Calculated properties

MACE-MPA-0 (machine-learned potential) run on NiAl2 [P-3m1] finished: volume = 13.8 Å³ per atom
PBEsol run on NbMoCN [P3m1] finished: volume = 10.5 Å³ per atom
PBEsol run on BaCO3 [R3m], under uniaxial strain of +4.5% in the [0001] direction finished: volume = 15.1 Å³ per atom; vs measured: unstrained BaCO3 (Pnma): volume = 15.23 Å³/atom (diffraction)
PBE run on antifluorite Li2Se [Fm-3m] finished: volume = 18.1 Å³ per atom; vs measured: volume = 18.05 Å³/atom (diffraction)
PBEsol run on zircon-type CaCrO4 finished: volume = 13.5 Å³ per atom; vs measured: volume = 13.89 Å³/atom (diffraction)
PET-MAD-S 1.6+D3(BJ) (machine-learned potential) run on NaLi2Sb [Fm-3m], pressurized to 5 GPa finished: volume = 16.6 Å³ per atom
r2SCAN run on rock salt BaS finished: volume = 33.4 Å³ per atom; vs measured: volume = 32.58 Å³/atom (diffraction)
PBEsol run on LaAuGe [P6_3mc], pressurized to 1.5 GPa finished: volume = 22.6 Å³ per atom; vs measured: LaAuGe (P63mc) at ambient pressure: volume = 23.45 Å³/atom (diffraction)
GFN1-xTB (tight binding) run on zinc-blende InP [F-43m], +1.5% biaxial strain in the (001) plane finished: volume = 27.0 Å³ per atom; vs measured: unstrained InP (F-43m): volume = 25.03 Å³/atom (diffraction)
PBEsol run on Zr2Ag [I4/mmm], (001) plane strained biaxially by -0.75% finished: volume = 20.5 Å³ per atom; vs measured: unstrained Zr2Ag (I4/mmm): volume = 21.08 Å³/atom (diffraction)
optB88-vdW run on rutile RuO2, pressurized to 1.5 GPa finished: volume = 10.7 Å³ per atom; vs measured: RuO2 (P42/mnm) at ambient pressure: volume = 10.46 Å³/atom (diffraction)
GFN1-xTB (tight binding) run on 2H-AlP finished: volume = 21.5 Å³ per atom
PBEsol run on zinc blende ZnO finished: volume = 11.8 Å³ per atom; vs measured: ZnO (P63mc): volume = 11.90 Å³/atom (293 K, diffraction)
PET-OMAD-S (machine-learned potential) run on δ-TiH2 [Fm-3m], at 2 GPa finished: volume = 6.9 Å³ per atom; vs measured: TiH2 (Fm-3m) at ambient pressure: volume = 7.42 Å³/atom (diffraction)
r2SCAN run on α-Mg finished: volume = 22.4 Å³ per atom; vs measured: volume = 23.79 Å³/atom (diffraction)
PET-OMAD-S (machine-learned potential) run on GaBPSb [P3m1], (0001) plane strained biaxially by +1% finished: volume = 19.2 Å³ per atom